Calculated properties

At the r²SCAN level, cubic TiNi2 in Fd-3m, no. 227 shows a shear modulus of 100 GPa and a Young's modulus of 256 GPa.
At the r2SCAN+rVV10 level, tetragonal AuTh4Se3 in I4/mmm, no. 139 shows a density of 10.58 g/cm³, an energy above competing phases of -10 meV/atom, a cohesive energy of 6.18 eV/atom and a states at Fermi level of 0.63 per eV per atom.
According to r²SCAN, monoclinic Ba2CaGe2N2 in P2_1/m, no. 11 has a formation energy of -0.8 eV/atom.
According to r2SCAN+rVV10, rhombohedral SnP2Se6 in R3, no. 146 has a formation energy of -0.2 eV/atom.
According to ensemble Monte Carlo (on r2SCAN's valleys corrected by HSE06), rhombohedral CaBi2Se4 in R-3m, no. 166 has a mean velocity of electrons over their first 50 nm at 100 kV/cm of 0.83 10⁷ cm/s and a drift velocity of electrons at 100 kV/cm of 0.68 10⁷ cm/s.
At the HSE06 with spin-orbit coupling level, rhombohedral BiInS2 in R-3m, no. 166 shows a computed band gap of 0.3 eV.
According to r²SCAN, NbSi in Pnma has a formation energy of -0.6 eV/atom.
According to r2SCANh, monoclinic ZrSi2O6 in C2/c, no. 15 has an electronic permittivity of 2.90, a lowest optical vibration at Γ of 98 cm⁻¹ and a highest vibration at Γ, with the longitudinal shift of 1201 cm⁻¹.
According to a learned potential, harmonic, on a structure that the potential relaxed and DFT didn't, tetragonal Y2BC2 in I4/mmm, no. 139 has a lowest optical phonon at Γ (negative if imaginary) by a learned potential of 144 cm⁻¹, a highest phonon at Γ without the LO shift by a learned potential of 1267 cm⁻¹, a lowest phonon among the waves that double the cell (negative if imaginary) by a learned potential of 32 cm⁻¹, a most imaginary phonon (negative, or 0 if there is none) by a learned potential of 0 cm⁻¹, a top of the phonon spectrum by a learned potential of 1285 cm⁻¹ and a mean phonon frequency by a learned potential of 404 cm⁻¹.
At the HSE level, monoclinic RbV3O8 in P2_1/m, no. 11 (temperature: 300) shows a lattice thermal conductivity in its best direction at 300 K by the Boltzmann equation in HSE06 of 1.64 W/(m K), a mean lattice thermal conductivity with one isotope of each element at 300 K by the Boltzmann equation in HSE06 of 1.19 W/(m K), a share of the heat-carrying phonons' scattering that is by four-phonon collisions at 300 K by the Boltzmann equation in HSE06 of 11.0 %, a free path beyond which half of the heat is carried at 300 K by the Boltzmann equation in HSE06 of 2.0 nm, a lattice thermal conductivity along a at 300 K by the Boltzmann equation in HSE06 of 1.62 W/(m K) and a lattice thermal conductivity along b at 300 K by the Boltzmann equation in HSE06 of 1.44 W/(m K).
At the r²SCAN level, orthorhombic BaSrPb2O6 in Pmc2_1, no. 26 shows a lattice thermal conductivity in its best direction at 300 K by the Boltzmann equation in r2SCAN of 2.27 W/(m K).
At the r²SCAN level, monoclinic NiTeO4 in P2_1/c, no. 14 shows a free path beyond which half of the heat is carried at 300 K by the Boltzmann equation in r2SCAN of 53.7 nm and a share of the heat-carrying phonons' scattering that is by four-phonon collisions at 300 K by the Boltzmann equation in r2SCAN of 4.1 %.
At the r²SCAN level, monoclinic Sr4Zn3Ge in C2/m, no. 12 shows a formation energy of -0.4 eV/atom.
At the r²SCAN level, the (010) surface of Ca4RhIn in C2/c shows a work function of 3.0 eV.
At the r2SCAN+U level, monoclinic MnP2O6 in C2/c, no. 15 shows a volume of 12 Å³/atom.
At the r2SCAN+U with the gap of G0W0 from r2SCAN, with independent particles level, orthorhombic RbTlTe in Pnma, no. 62 (gap: G0W0, wavelength: 365, period: 100, width: 30, height: 150) shows a film's refractive index n at 365 nm of 3.56 and a film's extinction coefficient k at 365 nm of 0.95.
According to r2SCAN+rVV10, tetragonal ZrSiTe in P4/nmm, no. 129 has a volume of 22 Å³/atom. Experiment gives ZrSiTe (P4/nmm) a volume of 21.58 Å³/atom (diffraction).
At the Boltzmann equation in r2SCAN+U level, FeSbO4 in Cmmm (temperature: 300) shows a mean width of the phonons, as a share of their frequency, in r2SCAN+U at 300 K of 1.0 % and a share of the lattice thermal conductivity that is tunnelling between modes at 300 K by the Boltzmann equation in r2SCAN+U of 0.80 %.
At the r²SCAN level, cubic antiperovskite La3AlN shows a net magnetic moment of 0.0 μB/atom.
At the Boltzmann equation in r2SCAN+U level, K2Cu3Ge4SiO14 in P-1 (temperature: 300, grain: 20) (remark: without scattering by spins) shows a mean lattice thermal conductivity at 300 K by the Boltzmann equation in r2SCAN+U of 2.15 W/(m K), a lattice thermal conductivity in its worst direction at 300 K by the Boltzmann equation in r2SCAN+U of 1.18 W/(m K), a ratio of the best direction's lattice thermal conductivity to the worst's at 300 K by the Boltzmann equation in r2SCAN+U of 2.47 and a mean lattice thermal conductivity in r2SCAN+U at 300 K in grains of 20 nm of 1.41 W/(m K).
At the LDA level, tetragonal Hg2SeS in P-4m2, no. 115 shows a net magnetic moment of 0.0 μB/atom.
At the G0W0 from r2SCAN, with spin-orbit coupling where it matters, averaged at 300 K, over all directions level, Ba2TiO4 in P21/c shows a mean electron mass by G0W0 of 0.54 mₑ.
According to r2SCAN+rVV10, CaSb2 in C2/m has a ratio of the second-greatest to the greatest of the three principal plasma energies of 0.72, a share of sunlight that a flat surface absorbs of 47 %, a transmittance of daylight through a film 200 nm thick of 0.00 %, a plasmonic quality −ε1/ε2 at 555 nm of 0.20, a reflectance at 555 nm of 50 % and a contrast of the reflectance between polarisations at 555 nm of 48 points.
At the r²SCAN level, orthorhombic Ti2ZnN in Cmcm, no. 63 shows a shear modulus of 111 GPa and a Young's modulus of 272 GPa.
At the Boltzmann equation in r2SCAN level, stannite Cu2CdGeTe4 (temperature: 300) shows a mean lattice thermal conductivity in r2SCAN at 300 K of 5.31 W/(m K), a lattice thermal conductivity in its worst direction at 300 K by the Boltzmann equation in r2SCAN of 4.60 W/(m K), a ratio of the best direction's lattice thermal conductivity to the worst's at 300 K by the Boltzmann equation in r2SCAN of 1.23, a mean width of the phonons, as a share of their frequency, at 300 K by the Boltzmann equation in r2SCAN of 1.60 % and a share of the lattice thermal conductivity that is tunnelling between modes at 300 K by the Boltzmann equation in r2SCAN of 1.48 %.
At the r²SCAN level, a tetragonal LaMn2Ge2(103) slab in I4/mmm, no. 139 shows a surface energy of 1.0 J/m2.
At the r²SCAN level, rhombohedral Al6C3N2 in R-3m, no. 166 (temperature: 300, grain: 20) shows a lattice thermal conductivity along c at 300 K by the Boltzmann equation in r2SCAN of 22.33 W/(m K).
According to a thermal average over PBEsol's bands (fitted to HSE06's), tetragonal BaPr2PdO5 in P4/mbm, no. 127 has an electrons' conductivity mass on HSE06's bands of 2.713 mₑ.
According to r²SCAN, an orthorhombic Sr2ZnSbP(001) slab in Cmc2_1, no. 36 (remark: may be polar) has a surface energy of 0.7 J/m2.
According to linear response in r2SCAN, orthorhombic NdRhCu in Imma, no. 74 has an electron-phonon coupling λ of 0.26.
According to r2SCAN+rVV10, Cs2Te3 in Cmc21 has a bulk modulus of 14 GPa.
According to r²SCAN, Ni5SnSe2 in I4/mmm has a computed band gap of 0.0 eV.